{"compound": "NbCrGe", "space_group": "P-62m", "method": "PET-OMat-S (machine-learned potential)", "volume [Å³ per atom]": 15}
{"compound": "CaBe2CS", "space_group": "P3m1", "method": "PET-OMat-S (machine-learned potential)", "volume [Å³ per atom]": 13}
{"compound": "1T-titanium(IV) selenide", "method": "DFT-LDA", "volume [Å³ per atom]": 20, "experimental value": "volume 21.80 Å³/atom (diffraction)"}
{"compound": "MgGeP2", "space_group": "I-42d", "method": "MACE-MPA-0+D3(BJ) (machine-learned potential)", "volume [Å³ per atom]": 22}
{"compound": "Cs₂InAlCl₆ (cesium indium aluminum chloride)", "space_group": "Fm3̄m", "method": "SevenNet-0+D3(BJ) (machine-learned potential)", "volume [Å³ per atom]": 31}
{"compound": "Co-Pt-Cu compound CoPtCu", "space_group": "P3m1", "method": "EAM (force field)", "volume [Å³ per atom]": 12}
{"compound": "MoReS₂Te₂", "space_group": "Cm", "method": "PBE+D3(BJ)", "volume [Å³ per atom]": 20}
{"compound": "theta-aluminium oxide", "space_group": "C2/m", "method": "r²SCAN+D3(BJ)-ATM", "volume [Å³ per atom]": 9, "experimental value": "volume 9.37 Å³/atom (diffraction)"}
{"compound": "monoclinic CoGe", "space_group": "C2/m", "method": "PET-OMat-S (machine-learned potential)", "volume [Å³ per atom]": 13}
{"compound": "rutile WO2", "space_group": "P42/mnm", "method": "PET-OMAD-S (machine-learned potential)", "volume [Å³ per atom]": 11, "experimental value": "WO2 (P21/c): volume 11.09 Å³/atom (diffraction)"}
{"compound": "Ni-Ag-Cu compound NiAg₃Cu₄", "space_group": "Cm", "method": "DFT (PBEsol)", "volume [Å³ per atom]": 13}
{"compound": "Sr₂RuPbO₆ (strontium ruthenium lead oxide)", "space_group": "C2/m", "method": "MACE-MPA-0 (machine-learned potential)", "volume [Å³ per atom]": 14}
{"compound": "Ca₃As₂O₈", "space_group": "R3̄m", "method": "DFT (PBEsol)", "volume [Å³ per atom]": 13}
{"compound": "Zn2Sc3GaO8", "space_group": "R-3m", "method": "r²SCAN+D3(BJ)", "volume [Å³ per atom]": 11}
{"compound": "HfWO₅ (hafnium tungsten oxide)", "space_group": "Pm", "method": "RPBE", "volume [Å³ per atom]": 14}
{"compound": "Bi₄O₄Br₃Cl", "space_group": "I4mm", "method": "PBE+D3(BJ)", "volume [Å³ per atom]": 20}
{"compound": "NbTa2Si6", "space_group": "C222", "method": "r2SCAN meta-GGA", "volume [Å³ per atom]": 14}
{"compound": "BaZrAl₄Si₄ (barium zirconium aluminum silicide)", "space_group": "P2/m", "method": "MACE-MPA-0 (machine-learned potential)", "volume [Å³ per atom]": 21}
{"compound": "MnFeTe₂ (manganese iron telluride)", "space_group": "P3̄m1", "method": "DFT (PBE)", "volume [Å³ per atom]": 20}
{"compound": "Mn2NiAuSb2", "space_group": "R3m", "method": "PET-OMat-S (machine-learned potential)", "volume [Å³ per atom]": 20}
{"compound": "Cs2TeSeO8", "space_group": "I-4m2", "method": "r2SCAN meta-GGA", "volume [Å³ per atom]": 21}
{"compound": "B4Sb3P", "space_group": "P-43m", "method": "PET-OMat-S+D3(BJ) (machine-learned potential)", "volume [Å³ per atom]": 16}
{"compound": "ordered GaP₀.₅Sb₀.₅", "space_group": "P4̄m2", "method": "PBE+D3(BJ)", "volume [Å³ per atom]": 24}
{"compound": "α-GeTe", "space_group": "R3m", "method": "SevenNet-0 (machine-learned potential)", "volume [Å³ per atom]": 28, "experimental value": "GeTe (Fm-3m): volume 27.16 Å³/atom (diffraction)"}
{"compound": "magnesium carbodiimide", "space_group": "C2/m", "method": "PET-MAD-S 1.6 (machine-learned potential)", "volume [Å³ per atom]": 11}
{"compound": "Bi₃SbSe₃Te₃", "space_group": "Pm", "method": "PET-OMAD-S+D3(BJ) (machine-learned potential)", "volume [Å³ per atom]": 29}
{"compound": "K₄BePAs", "space_group": "R3m", "method": "DFT (PBE)", "volume [Å³ per atom]": 34}
{"compound": "SrBaIrO₄ (strontium barium iridium oxide)", "space_group": "I4mm", "method": "SevenNet-0 (machine-learned potential)", "volume [Å³ per atom]": 15}
{"compound": "rhombohedral Sb2Se3", "space_group": "R-3m", "method": "PBE+D3(BJ)", "volume [Å³ per atom]": 26, "experimental value": "Sb2Se3 (Pnma): volume 27.09 Å³/atom (diffraction)"}
{"compound": "TaTiSi2", "space_group": "Cmmm", "method": "DFT-LDA", "volume [Å³ per atom]": 15}
{"compound": "AlGaO₃ (aluminum gallium oxide)", "space_group": "R3c", "method": "DFT-LDA", "volume [Å³ per atom]": 9}
{"compound": "W₂MoSi₆ (tungsten molybdenum silicide)", "space_group": "Fmmm", "method": "SevenNet-0 (machine-learned potential)", "volume [Å³ per atom]": 14}